| formula | symmetry | case | measured | functional | remark | result |
|---|---|---|---|---|---|---|
| monoclinic Hg₃MgS₄ | C2/m | - | - | SG4 | - | hole effective mass mh* harmonically averaged over directions 0.414 m_0 |
| hexagonal W₂TiCr₂N₅ | P6̄m2 | P6̄m2 chemical order, 0% hetero-pairs | - | PET-OMat-S (machine-learned potential) | - | relative energy taking the P3m1 atomic ordering with 10% unlike-species pairs as zero 1.519 meV atom⁻¹ |
| C11H6ClO3P | P-1 | at 3 GPa | - | r2SCAN+D3(BJ) | - | longest O–X distance (X = first-shell neighbor) 1.401 angstrom; volumetric strain -13.75 % |
| Mg2FeCu3 | R-3m | - | - | PET-OMat-S (machine-learned potential) | not the ground state | elastic constant C44 31.83 GPa; Poisson's ratio (Voigt–Reuss–Hill average) 0.311; speed of sound (longitudinal, polycrystalline) 5.014 km/s; aggregate shear-wave velocity VS 2.627 km/s; ΘD (elastic) 357.8 K |
| rhombohedral CrMn₂ZnO₆ | R3 | +1.5% (0001) biaxial strain | - | PBEsol+DMFT | - | calculated energy gap 0.27 eV |
| rhombohedral SrGeF | R3̄m | - | - | SevenNet-l3i5 (machine-learned potential) | - | ΔEf -2.21 eV/atom |
| cubic TiZr₃O₈ | P4̄3m | -2.4% (001) biaxial strain | - | MACE-MPA-0 (machine-learned potential) | - | cell volume per atom 11.1 Å3/atom |
| monoclinic Ga₂TlAg₃Se₆ | C2/m | - | - | DFT-r2SCAN | - | ΔEf -0.30 eV/atom |
| CaRuO4 | I41/amd | -2% biaxial strain in the (001) plane | - | DFT-r2SCAN | - | hole effective mass mh* harmonically averaged over directions 3.033 m_0; largest atomic spin magnetic moment 1.070 Bohr magnetons; ΔE vs. the undeformed cell 6.240 meV atom⁻¹; direction-averaged in-plane stress σip (positive for tension) -3.216 GPa |
| SbAs3Se6 | P21/m | - | - | r2SCAN+D3(BJ) | - | effective mass of electrons 0.24 m_0 |
| tetragonal Sc₂Sr₂O₅ | P4/mmm | -1.5% (100) biaxial strain | - | DFT-PBEsol | - | calculated lowest direct band-gap energy E_dir 2.106 eV |
| Hf6Co4Cu5Au | Amm2 | at 12 GPa | - | DFT (LDA) | - | density of states within about 0.4 eV of the Fermi energy 0.691 states/eV per atom |
| monoclinic Al₆Te₇Se | Pm | - | - | rev-vdW-DF2 | - | cell volume per atom 26.5 Å3/atom |
| monoclinic AlLaPAs | Cm | - | - | DFT-HSE06 | - | absorption edge at α = 10 μm⁻¹ 1.991 eV; R(589 nm) 36.63 %; 589 nm refractive index 3.947; extinction coefficient at 589 nm 0.665; 193 nm refractive index 1.563; extinction coefficient at 193 nm 2.191 |
| tetragonal Bi₂Ca₂SrBaO | I4mm | - | - | DFT-HSE06 | - | crystallographic density Dx 5.784 g cm⁻³; average distance from each atom to its closest neighbor 2.841 angstrom; lattice constant a 4.894 angstrom; c lattice constant 17.72 angstrom; mean Bi-site bond distance (CN = 9) 3.463 angstrom |
| VS2 | Pa-3 | - | - | rev-vdW-DF2 | - | VRH shear modulus G 64.01 GPa; Hill Young's modulus EH 158.8 GPa; largest atomic spin magnetic moment 2.376 Bohr magnetons; total energy relative to the octahedrally coordinated 1T polytype 264.6 meV atom⁻¹; Poisson's ratio (Voigt–Reuss–Hill average) 0.240; speed of sound (longitudinal, polycrystalline) 6.991 km/s |
| PdTe6Br2 | P-1 | - | - | DFT-HSE06 | - | calculated energy gap 0.00 eV |
| Cu3AsSe4 | Pmn21 | - | Cu3AsSe4 (I-42m): formation enthalpy = -150 kJ/mol (at 298 K, by electromotive force measurements) | vdW-DF3-opt2 | doubtful: it includes the strain energy of another functional's geometry | ΔEf -0.09 eV/atom |
| trigonal Al₂CuNi₃ | P3m1 | +2.4% (112̄0) biaxial strain | - | MS-PBEl | - | density of states within about 0.2 eV of the Fermi energy 0.740 states/eV per atom |
| rhombohedral VAuTe₂ | R3̄m | pressure: 15 GPa | - | PET-MAD-S 1.6 (machine-learned potential) | - | cell volume per atom 20.3 Å3/atom |
| cubic AlIrTiMg | F4̄3m | - | - | DFT (LDA) | - | VRH shear modulus G 79.58 GPa; Hill Young's modulus EH 206.4 GPa; elastic constant C11 220.5 GPa; elastic constant C12 143.6 GPa; elastic constant C44 129.0 GPa |
| tetragonal CuIr₃Hf₂Si₄ | P4̄m2 | - | - | DFT-r2SCAN | - | crystallographic density Dx 12.05 g cm⁻³; average distance from each atom to its closest neighbor 2.463 angstrom; lattice constant a 3.809 angstrom; c lattice constant 10.53 angstrom; mean Hf-site bond distance (CN = 16) 3.099 angstrom |
| trigonal ZrSn₂S₃Te₃ | P3m1 | under uniaxial strain of +1.6% in the [112̄0] direction | - | DFT-r2SCAN | - | density of states within about 0.2 eV of the Fermi energy 0.192 states/eV per atom |
| orthorhombic Bi₄Mg₄CaBa | Cmme | - | - | DFT-PBEsol | - | cell volume per atom 30.2 Å3/atom |